{"formula": "TiRhNiAl", "sg": "F-43m", "xc": "r²SCAN", "mean atomic volume [A^3/atom]": 13.4}
{"formula": "MgInZr8Cu2", "sg": "I4/mmm", "xc": "HSE06", "mean atomic volume [A^3/atom]": 21.1}
{"formula": "K2PbHfTe4", "sg": "P2/m", "case": "under 1.5 GPa pressure", "xc": "r²SCAN+rVV10", "mean atomic volume [A^3/atom]": 33.0}
{"formula": "Ca2TeBr2", "sg": "C2/m", "xc": "optB88-vdW", "mean atomic volume [A^3/atom]": 32.3}
{"formula": "HfCo3B", "sg": "Pm-3m", "xc": "PBEsol", "mean atomic volume [A^3/atom]": 11.1}
{"formula": "FeB-type HfSi", "sg": "Pnma", "xc": "PET-OMAD-S (machine-learned potential)", "mean atomic volume [A^3/atom]": 16.7, "experimental value": "volume 16.97 Å³/atom (diffraction)"}
{"formula": "Ti2RuB2", "sg": "P4/mbm", "xc": "PBEsol", "mean atomic volume [A^3/atom]": 10.7}
{"formula": "VPdSi", "sg": "P6_3/mmc", "xc": "PBEsol", "mean atomic volume [A^3/atom]": 13.4}
{"formula": "CaGa2Bi2O7", "sg": "R32", "xc": "r²SCAN", "mean atomic volume [A^3/atom]": 16.2}
{"formula": "VHf2S2Se4", "sg": "C2", "xc": "r²SCAN+rVV10", "mean atomic volume [A^3/atom]": 22.8}
{"formula": "GaAl5N4P2", "sg": "P3m1", "xc": "PET-OMAD-S (machine-learned potential)", "mean atomic volume [A^3/atom]": 13.3}
{"formula": "Rb3VSe4", "sg": "I-43m", "xc": "HSE06", "mean atomic volume [A^3/atom]": 35.8}
{"formula": "TaRhPt", "sg": "P63/mmc", "xc": "r²SCAN", "mean atomic volume [A^3/atom]": 15.7}
{"formula": "Ta5NbS6", "sg": "P-31m", "xc": "PET-OMat-S (machine-learned potential)", "mean atomic volume [A^3/atom]": 15.4}
{"formula": "BaSr3H4As4", "sg": "Imm2", "xc": "SCAN", "mean atomic volume [A^3/atom]": 24.6}
{"formula": "HgCdSe2", "sg": "R3m", "xc": "HISS+SOC", "mean atomic volume [A^3/atom]": 28.5}